Calculated properties

We ran GGA-PBE on the (1 0 1) face of dicobalt boride (Co2B) (#140) (6.5 Å slab) and found that its electronic DOS in a window of about ±0.2 eV centered on the Fermi energy is 1.212 states/eV per atom, its near-EF spin polarization is -59.19 % and its highest spin moment of any atom is 1.331 Bohr magnetons.
We ran GGA-PBE on NaAg3C2O6 (#164) (remark: doubtful: the cell and its end members may not have kept one structure) and found that its enthalpy of mixing ΔH_mix from the P63/mmc end members Na2CO3 and Ag2CO3 is -15.69 meV/atom.
When ordered CdTe0.5Se0.5 (#115) is calculated with bond-order (force field), the frequency of the highest optical mode at Γ in the computed cell is 218.4 cm⁻¹ and the enthalpy of mixing ΔH_mix from the F-43m end members CdSe and CdTe is 8.488 meV/atom.
We ran DFT-LDA on a nanosheet of MoSTe (#164) (4 ML) and found that its cleavage energy is 0.20 J/m2.
We ran EAM (force field) on CoNiCu2 (Cm) and found that its bulk modulus B is 141 GPa.
We ran GGA-PBEsol on the (0 0 1) face of PdAuSn6Bi2 (#3) (5.9 Å slab) and found that its work function φ is 3.87 eV.
We ran GGA-PBEsol on Ru at the Ir position (Ru(Ir)) in IrCuAl4 (#97) (1 in every 4 substituted) and found that its a is 6.013 angstrom, its c-axis lattice parameter is 4.997 angstrom, its average distance from the dopant site to its 10 nearest neighbors is 2.549 angstrom and its ΔV/V (per-atom volumes) is -0.120 %.
We ran GGA-PBEsol on Lu at the Y position (Lu(Y)) in RbYF4 (#166) (1 in every 4 substituted) and found that its calculated width of the largest electronic gap close to EF is 7.010 eV and its calculated energy of the lowest unoccupied state relative to the highest occupied state is 7.010 eV.
When Pb substituting for In (site 2 of 4) in In4Ga3AlN8 (P3m1) (1 in 12) is calculated with GGA-PBEsol, the substitutional energy is 2.01 eV.
When Sb at the Se position (Sb(Se)) (site 2 of 2) in SnPt3S6Se2 (#156) (1 in every 6 substituted) is calculated with PBE+D3(BJ), the a is 3.666 angstrom, the c-axis lattice parameter is 19.91 angstrom, the average distance from the dopant site to its 3 nearest neighbors is 2.600 angstrom and the ΔV/V (per-atom volumes) is 0.202 %.
When a neutral vacancy on the O sublattice (V(O)) in wurtzite zinc oxide (#186) (36-atom cell, Zn-rich growth conditions) is calculated with PET-OMat-S (machine-learned potential), the defect formation energy is 0.87 eV.
When ilmenite silver bismuthate is calculated with r²SCAN, the a is 5.682 angstrom, the c-axis lattice parameter is 15.79 angstrom, the density ρ is 8.233 g/cm^3, the mean NN distance is 2.163 angstrom and the mean nearest-neighbour (NN) distance of silver for a coordination number of 6 is 2.480 angstrom. In experiments on it, a = 5.641, c = 16.118 Å (neutron powder diffraction) and the density is 8.18 g/cm³ (ilmenite-type, 296 K, from unit cell, neutron powder diffraction).
When Sn2SiGe3N8 (Pm) is calculated with r²SCAN, the frequency of the highest optical mode at Γ in the computed cell is 930.8 cm⁻¹ and the enthalpy of mixing ΔH_mix from the Pm end members SnGe2N4 and SnSi2N4 is 13.18 meV/atom.
When the (0001) surface of D019 Fe3Ge (P63/mmc) (6.2 Å film) is calculated with GGA-PBEsol, the mean NN distance is 2.485 angstrom, the slab thickness between the outermost nuclei is 4.552 angstrom and the closest atom–atom distance is 2.460 angstrom.
We ran GGA-PBEsol on the (1 0 0) face of GaAl2As3 (#119) (4.0 Å slab) and found that its mean NN distance is 2.404 angstrom, its slab thickness between the outermost nuclei is 2.925 angstrom and its closest atom–atom distance is 2.397 angstrom.
We ran HSE06@PBE on the (11-20) surface of AlInO3 (R3c) (7.7 Å film) and found that its electron affinity χ is 4.52 eV.